Computed values

## LaMnSbO₆ in P312
DFT-PBEsol results
bulk modulus: 149 GPa

## Hf₃ZrFe₄ in P4/mmm, [110]–[001] shear strain: +3.38%
MS-PBEl results
density of states within about 0.2 eV of the Fermi level: 0.184 states/eV per atom

## V4CrCo3 in P4/mmm
DFT-PBEsol results
calculated band gap: 0.00 eV

## Mg₂Cd₂HgTe₅ in Cm, under biaxial strain of -2% in the (001) plane
DFT-r2SCAN results
lattice constant a: 14.96 Å
lattice constant b: 4.531 Å
lattice constant c: 11.36 Å
density: 5.420 g/cm³
mean distance to the nearest neighbour: 2.792 Å
shortest distance from Cd to its first shell of neighbours: 2.818 Å

## Pd₃Cu₂ in R3̄m
HSE12 results
density of states within about 0.2 eV of the Fermi level: 0.399 states/eV per atom

## Au₂InPd₇Sn₂ in Cm, pressure: 5 GPa
DFT-PBEsol results
calculated band gap: 0.00 eV

## Rb₂SbSeCl₅ in I4mm, [110]–[001] shear strain: +1.12%
PET-OMAD-S+D3(BJ) (machine-learned potential) results
energy relative to the unstrained cell: 0.157 meV/atom
shear stress: 0.153 GPa

## Cd₅ZnSSe₅ in P3m1, under biaxial strain of -1% in the (0001) plane
GW (G₀W₀@r²SCAN) results
calculated band gap: 1.56 eV

## ThNI in P4/nmm
DFT (LDA) results
calculated smallest direct gap: 2.502 eV

## TaFe₆Al in P4/mmm
DFT-PBEsol results
energy of formation: -0.12 eV/atom

## HfMoZr₄N₆ in Pm, uniaxial [001] strain of +2.4%
PBEsol+DMFT results
largest lasting moment of a d shell in the paramagnet: 0.196 μB
largest instantaneous moment of a d shell: 1.639 μB
mass enhancement of the quasiparticles: 1.085

## AsNO in Cc, using the PNO cell parameters
DFT-HSE06 results
mean distance to the nearest neighbour: 1.720 Å
mean distance from the As site to its 4 nearest neighbours: 1.729 Å

## cubic Laves phase YCo2 in Fd-3m
PET-OMat-S (machine-learned potential) results
remark: without LO-TO splitting
top optical phonon: 238 cm-1

## NaHgSe in C2/m, uniaxial [001] strain of +2%
DFT-PBEsol results
longest distance from Hg to its first shell of neighbours: 2.612 Å
mean transverse strain: -0.503 %

## Hf₂Pd₂SiGe₃ in Amm2
DFT-HSE06 results
energy of formation: -0.51 eV/atom

## Tl₂MnSiSe₄ in I4̄2m
DFT-r2SCAN results
net moment: 0.00 μB/atom

## C9H7N3OS in P-1
HSE06+D3 results
lattice constant a: 6.627 Å
lattice constant b: 8.073 Å
lattice constant c: 9.290 Å
density: 1.518 g/cm³
mean distance to the nearest neighbour: 1.178 Å
measured: a = 6.677, b = 8.191, c = 9.319 Å (single crystal, 298 K, single-crystal X-ray diffraction, on the paper's own axes)

## Mo₄IrRhCu₂ in P4/mmm, under biaxial strain of -4.5% in the (001) plane
DFT-r2SCAN results
lattice constant a: 3.549 Å
lattice constant c: 8.545 Å
density: 12.44 g/cm³
mean distance to the nearest neighbour: 2.509 Å
shortest distance from Rh to its first shell of neighbours: 2.509 Å
longest distance from Rh to its first shell of neighbours: 2.777 Å

## La₄PSe₃ in I4/mmm, under biaxial strain of +2.25% in the (001) plane, other dimensions fixed
DFT-HSE06 results
calculated band gap: 0.00 eV

## InSeO₃Cl in P2₁/m
DFT-PBEsol results
energy of formation: -1.10 eV/atom

## NaAgZn₂F₆ in P4/mmm
PET-MAD-S 1.6 (machine-learned potential) results
bulk modulus: 90 GPa

## MgTe in P4₂/mnm, uniaxial [100] strain of -1%
TASK results
calculated smallest direct gap: 4.802 eV
measured: unstrained MgTe (F-43m): band gap = 3.6 eV

## C₁₀H₆Al₂F₄N₄ in C2/m
HSE06+D3 results
calculated band gap: 4.90 eV

## Mg₃Ga₃Si₂SbO₁₄ in P321
MACE-MPA-0+D3(BJ) (machine-learned potential) results
energy of formation: -2.46 eV/atom

## Mg₃ZnCd₂S₄Se₂ in P1
DFT-PBEsol results
lattice constant a: 6.594 Å
lattice constant b: 7.036 Å
lattice constant c: 7.050 Å
density: 3.798 g/cm³
mean distance to the nearest neighbour: 2.427 Å

## Ti₃WCN₂ in Imm2
revTPSS results
remark: doubtful: it includes the strain energy of another functional's geometry
energy of formation: -1.14 eV/atom

## FeCoPt in Pnma
DFT-PBEsol results
volume: 12.4 Å³/atom

## BaTiO₃ in Amm2
DFT-HSE06 results
lattice constant a: 3.941 Å
lattice constant b: 5.710 Å
lattice constant c: 5.753 Å
density: 5.983 g/cm³
mean distance to the nearest neighbour: 2.047 Å
shortest distance from Ti to its first shell of neighbours: 1.832 Å
measured: a = 3.99, b = 5.669, c = 5.682 Å (diffraction, on the paper's own axes); BaTiO3 (P4mm): density = 6.017 g/cm³ (theoretical (fully dense) density)

## hexagonal Pd2Ge in P-62m
DFT-r2SCAN results
density: 10.50 g/cm³
mean distance to the nearest neighbour: 2.525 Å
lattice constant a: 6.661 Å
lattice constant c: 3.525 Å
mean distance from the Pd site to its first shell of neighbours: 2.854 Å
measured: density = 10.69 g/cm³ (Fe2P type, X-ray density), a = 6.673, c = 3.386 Å (Fe2P type)

## ilmenite-type MgGeO3 in R-3, -1.5% uniaxial strain along [1-100], other dimensions held
DFT-PBEsol results
remark: doubtful
hole mass (harmonic mean over directions): 1.616 m_e

## LuScCu2O2Se2 in P4mm
mBJ results
remark: doubtful
hole mass (harmonic mean over directions): 0.844 m_e

## Nb₂Ga₃Si in Fddd
SevenNet-0 (machine-learned potential) results
volume: 16.1 Å³/atom